PBE+D3(BJ) predicts that W3MoSe8 in P-6m2 (at 4 GPa) has a theoretical lowest direct bandgap of 1.381 eV. PW91 gives pyrargyrite silver thioantimonite a theoretical lowest direct bandgap of 1.057 eV. GGA-PBE predicts that Zn4InGaO7 in P63/mmc ((0001) in-plane biaxial strain of +2.4%) has a theoretical lowest direct bandgap of 0.922 eV. GGA-PBE predicts that GeSc2Se2Te2 in Pmm2 ((010) in-plane biaxial strain of +0.75%) (remark: doubtful: the gap is so narrow that the bands may be crossed or inverted) has a theoretical lowest direct bandgap of 0.418 eV. HSE06@PBE gives beta-germanium(IV) nitride (+1.5% [1-100] uniaxial strain, lateral dimensions fixed) a theoretical lowest direct bandgap of 3.429 eV. HSE06@PBE gives Pb2SbNbO6 in Amm2 a theoretical lowest direct bandgap of 1.555 eV. GGA-PBEsol predicts that α-LiAlO2 in R-3m (-0.5% biaxial strain in the (11-20) plane) has a theoretical lowest direct bandgap of 6.345 eV. r2SCAN+rVV10 gives LaAlTa2S8 in Cm a theoretical lowest direct bandgap of 1.231 eV. GGA-PBE gives TiWO5 in I4mm (in the unit cell of HfWO5) a theoretical lowest direct bandgap of 0.609 eV. WC gives SrPbHf2O6 in P4/mmm a theoretical lowest direct bandgap of 3.208 eV. GGA-PBE gives beta-NaS in P63/mmc (+1% biaxial strain in the (0001) plane) a theoretical lowest direct bandgap of 1.240 eV. HSE06@PBE predicts that an isolated sheet of ZnSnCl6 has a theoretical lowest direct bandgap of 4.573 eV. r²SCAN predicts that ScPb2TaO6 in Pmm2 (uniaxial strain ε = +2% along [001]) has a theoretical lowest direct bandgap of 3.203 eV. HSE06@PBE predicts that InGaN2 in P3m1 (-0.75% uniaxial strain along [1-100]) has a theoretical lowest direct bandgap of 1.325 eV. When In0.5Ga0.5N (alloy, wurtzite, P63mc) is measured, the band gap is 1.75 eV (film, 295 K, optical absorption). mBJ predicts that Mo2S2SeTe in P3m1 ((0001) in-plane biaxial strain of -1%) has a theoretical lowest direct bandgap of 1.215 eV. RPBE gives 3R-CuRhO2 a theoretical lowest direct bandgap of 1.078 eV.